First-principles data

r²SCAN+U gives Ba2FeV2O8(OH) (space group P21/m) an energy above hull of 0.0 meV/atom and a density of 4.66 g/cm³.
hybrid DFT (HSE06) predicts that C5H13NO7 (space group P2_1) has a theoretical least direct gap of 6.45 eV and a theoretical band gap with spin-orbit coupling of 6.33 eV.
r²SCAN shifted to the HSE06 gap gives LiAgSnCl6 (space group P-31c) a refractive index at long wavelengths of 1.90, an electronic permittivity of 3.59, a refractive index at 589 nm of 1.96, a birefringence at long wavelengths of 0.004, a birefringence at 589 nm of 0.010 and a Abbe number of 17.
DFT (r2SCAN) predicts that ordered YTe0.25Se0.25S0.5 (space group P2/m) has a states at Fermi level with spin-orbit coupling of 0.30 per eV per atom.
DFT (r2SCAN) gives SrLa3Ni (space group Pm-3m) a plasma frequency of 3.27 eV, a rms Fermi velocity of 3.16 ×10⁵ m/s, a resistivity times mean free path of 15.8 ×10⁻¹⁶ Ω m² and a spin polarisation of current of -22 %.
DFT (r2SCAN) gives Au7Sn2Ge2 (space group C2/m) a states at Fermi level with spin-orbit coupling of 0.39 per eV per atom.
DFT (r2SCAN) predicts that LaNi2B (space group P6_222) has a shear modulus of 37.5 GPa, a Young's modulus of 102 GPa, a Poisson ratio of 0.37, a density of 7.70 g/cm³, a hydrostatic bulk modulus of 125 GPa and a universal anisotropy index of 0.35.
r²SCAN+rVV10 gives C14H16CuN4O5 (space group P-1) a volume of 9.8 Å³ per atom.
DFT (r2SCAN) gives Li8Hg3 (space group R-3m) a states at the Fermi level per eV per atom of its element (Hg 5d) of 0.010.
DFT (r2SCAN) gives Ta4CP2 (space group P-62m) an interband ε2 (3 eV) of 18 and an interband ε2 (5 eV) of 10.
r²SCAN shifted to the HSE06 gap gives BaCoN (space group Pnma) a refractive index at 589 nm (along a) of 3.36, a refractive index at 589 nm (along b) of 3.61 and a refractive index at 589 nm (along c) of 3.41.
DFT (r2SCAN) gives ε-Co (space group P4_132) a theoretical band gap of 0.00 eV. Experiment gives Co (P63/mmc) a band gap of 0 eV (a metal, no gap).